How well do first-principles methods describe CdI2-type HfTe2?

Lattice constant c. Calculations give 6.69 Å with rev-vdW-DF2, 7.015 Å with r2SCAN0, 6.933 Å with SCAN, 6.996 Å with r2SCANh, 7.22 Å with PBE, 7.155 Å with PBE0, 7.027 Å with BEEF-vdW, 7.118 Å with LAK, 6.821 Å with MS2, 6.999 Å with r²SCAN, 6.61 Å with vdW-DF-cx, 6.51 Å with LDA, 6.764 Å with r2SCAN+rVV10 and 6.635 Å with PBEsol. Experiment gives 6.659 Å (CdI2 type).

Lattice constant a. Calculations give 3.926 Å with optB86b-vdW, 4.003 Å with r²SCAN, 3.902 Å with MS2, 3.836 Å with LDA, 4.014 Å with r2SCAN0, 3.877 Å with PBEsol, 3.977 Å with r2SCAN+D3, 3.877 Å with AM05, 3.982 Å with optB88-vdW, 3.992 Å with r2SCAN+D4, 3.891 Å with PBE+D3, 3.976 Å with PBE, 4.012 Å with rVV10 and 4.002 Å with PBE0. Measurements give 3.951 Å.